Simulation summary

Ni3SnPbS2 in R-3m by SevenNet-0 (machine-learned potential) → Debye temperature from elastic constants 211.5 K
HfAlN in Pmn21 by PBEsol → lattice parameter a 3.059 Å, b lattice parameter 5.131 Å, unit-cell edge length c 4.972 Å
potassium iodide (KI) in Pm-3m, (110) surface, d_slab = 15.4 Å by PBE → avg. NN distance rNN 3.710 Å, geometric slab thickness excluding atomic radii 12.36 Å, shortest interatomic distance 3.650 Å
Hg2AsI in R3m, (11-20) surface, d_slab = 6.7 Å by PBE → electron affinity (EA) 3.3 eV
ordered Hg0.5Cd0.5Te in P-4m2 by PBEsol → lattice parameter a 4.602 Å, unit-cell edge length c 6.503 Å, density 6.851 g/cm³, avg. NN distance rNN 2.815 Å, mean separation ⟨d⟩ between cadmium and its 4 closest neighbors 2.813 Å
CuAu-ordered In0.5Ga0.5Sb in P-4m2 by PBE → density 5.351 g/cm³, avg. NN distance rNN 2.754 Å, mean separation ⟨d⟩ between indium and its 4 closest neighbors 2.848 Å, mean separation ⟨d⟩ between gallium and its 4 closest neighbors 2.722 Å
FeGa3 in P42/mnm by PET-OMat-S (machine-learned potential) → cell volume per atom 16 Å³ per atom; vs measured: volume 16.07 Å³/atom (diffraction)
cubic BaSnO3 in Pm-3m by PBE → compression modulus 134 GPa; vs measured: bulk modulus 146 GPa (cubic, ceramic)